Computed values

stibnite diantimony trisulfide (space group Pnma), at the r2SCAN+rVV10 geometry by HSE06, changed by as much as spin-orbit coupling changes the semilocal one -> theoretical band gap 1.76 eV; vs expt.: band gap 1.72 eV (orthorhombic, 298 K, direct)
SnNb2O6 (space group C2/c), on the r2SCAN structure by G0W0@r2SCAN, plus r2SCAN's shift by spin-orbit coupling -> theoretical band gap 3.07 eV; vs expt.: optical gap 2.3 eV (powder, diffuse reflectance)
orthorhombic perovskite strontium metaplumbate, geometry optimized with r2SCAN by G0W0@r2SCAN -> theoretical band gap 1.57 eV; vs expt.: band gap 1.76 eV (optical)
RuSe2 (ruthenium diselenide) (space group Pa-3) by HSEsol -> theoretical band gap 1.34 eV; vs expt.: band gap 0.9 eV
K2Mn(SO4)2·2H2O (space group P-1) by RPBE (remark: it relaxed far from the starting structure) -> theoretical band gap 3.07 eV
Ce3Ga3Ge2O10S3 (space group P-62c) by r2SCAN+D4 -> theoretical band gap 0.79 eV
RbClO3 (rubidium chlorate) (space group R3m) by MS2 -> theoretical band gap 5.78 eV
cubic gadolinium sesquioxide by PBE0 -> theoretical band gap 5.88 eV; vs expt.: band gap 5.4 eV (at an unstated temperature)
vacancy-ordered double perovskite cesium hexaiodotellurate(IV), at the r2SCAN+rVV10 geometry by mBJ -> theoretical band gap 1.60 eV; vs expt.: optical gap 1.59 eV (UV-vis reflectance)
half-Heusler yttrium platinum antimonide by r2SCAN meta-GGA -> theoretical band gap 0.45 eV; vs expt.: band gap 0.16 eV (high-temperature resistivity)
intermetallic RuIn3 (space group P4_2/mnm), geometry optimized with r2SCAN by QSGW with the vertex -> theoretical band gap 0.30 eV
thallium mercury sulfide (Tl2Hg3S4) (space group C2/c) by r2SCANh -> theoretical band gap 2.48 eV; vs expt.: optical gap 2.05 eV (at an unstated temperature)